First-principles data

Crystal & Symmetry & Case & Theory & Remark & Result & experiment \\
\hline
RuTi₂O₆ & P312, trigonal & - & TPSS & - & density of states within about 0.2 eV of the Fermi level 0.321 states/eV per atom; spin polarisation near the Fermi level -87.17 %; largest spin moment on one atom 1.281 μB & - \\
LiH₄PCO₃ & P2₁/c, monoclinic & +1.2% [010] uniaxial strain & r²SCAN+D3(BJ) & - & volume 9.6 Å³ per atom & unstrained LiH4PCO3 (P21/c): volume 9.95 Å³/atom (85 K, diffraction) \\
Cd₄Zn₄Se₇Te & Pmm2, orthorhombic & shear strain of +3% between the [001] and [100] directions & r²SCAN & - & calculated band gap 1.09 eV & - \\
NbMn₂Ga & Fm-3m, cubic & at the lattice parameters of MoMn₂Ga & BEEF-vdW & - & net magnetic moment 0.50 μB per atom & - \\
Li₂BaCrO₄ & I-42m, tetragonal & ferromagnetic alignment & PBEsol+U & - & volume 12.7 Å³ per atom & - \\
Na₃LaCl₆ & R3, rhombohedral & - & HSE06+BSE & doubtful & binding energy of the lowest direct exciton 2.128 eV; energy of the lowest bright exciton 4.886 eV; refractive index at 589 nm with excitons 1.717 & - \\
VFeNi₄ & Cmmm, orthorhombic & - & GGA-PBEsol & doubtful & calculated band gap 0.00 eV & - \\
MgAs₂O₆ & P-31m, trigonal & - & r²SCAN & - & mean electron effective mass 0.38 electron masses & - \\
CoNi₂CuSn₄ & P3m1, trigonal & shear strain of +2.25% between the [0001] and [11-20] directions & PET-MAD-S 1.6 (machine-learned potential) & - & energy relative to the unstrained cell 1.932 meV/atom; shear stress 1.599 GPa & - \\
Hg₃WN₄ & I-42m, tetragonal & -2% [001] uniaxial strain & r²SCAN & - & energy relative to the unstrained cell 1.239 meV/atom; uniaxial stress, positive in tension -1.153 GPa & - \\
SnHg₃S₄ & P-43m, cubic & - & r²SCAN & - & mean electron effective mass 0.30 electron masses & - \\
VPdAu & Pmmm, orthorhombic & -2% [001] uniaxial strain & OFR2 & - & density of states within about 0.2 eV of the Fermi level 0.732 states/eV per atom & - \\
Cr3Sn & Pm-3n & on the lattice of Mo3Sn & LDA & - & net magnetic moment 0.00 μB per atom & - \\
NaLi₂CrF₆ & R-3, rhombohedral & - & PBEsol+SOC & - & largest spin moment on one atom 2.798 μB; largest orbital moment on one atom, in size 0.035 μB & - \\
Mg₂SnSiN₄ & I-4, tetragonal & (001)-plane biaxial strain: -4.5%, cell clamped out of plane & GGA-PBEsol & - & lowest optical phonon at the zone centre (negative if imaginary) 215.6 cm⁻¹; mean electronic relative permittivity 5.059; long-wavelength refractive index (mean over directions) 2.249; birefringence (extraordinary less ordinary index) 0.082 & - \\
RbPbBi & P63mc & +1% biaxial strain in the (11-20) plane & PBE0 & - & calculated band gap 0.96 eV & - \\
CrReO6 & P4/mmm & - & LAK & - & calculated band gap 0.00 eV & - \\
CrBi₄Te₇ & C2/m, monoclinic & (010)-plane biaxial strain: +1.6%, cell clamped out of plane & GGA-PBEsol & - & mean distance to the nearest neighbour 2.939 Å; shortest distance from Te to its first shell of neighbours 2.718 Å; longest distance from Te to its first shell of neighbours 3.373 Å & - \\
β-PbO₂ & - & - & SCAN+rVV10 & - & formation energy -0.97 eV per atom & formation enthalpy -277.4 kJ/mol (plattnerite, 298.15 K) \\
TiSnPtS₆ & P-31c, trigonal & - & rev-vdW-DF2 & - & formation energy -0.75 eV per atom & - \\
CaPt₂GeSi & P4/nmm, tetragonal & - & HISS & - & volume 17.9 Å³ per atom & - \\
In₂O & Fd-3m, cubic & - & DD-r²SCANH & - & calculated band gap 2.11 eV & - \\
Co₅Si₆ & Immm, orthorhombic & - & TM & - & net magnetic moment 0.27 μB per atom & - \\
D019 MoCo₃ & P6₃/mmc, hexagonal & under biaxial strain of +0.5% in the (0001) plane & PET-OMat-S (machine-learned potential) & - & energy relative to the unstrained cell 0.818 meV/atom; mean in-plane stress, positive in tension 2.270 GPa & - \\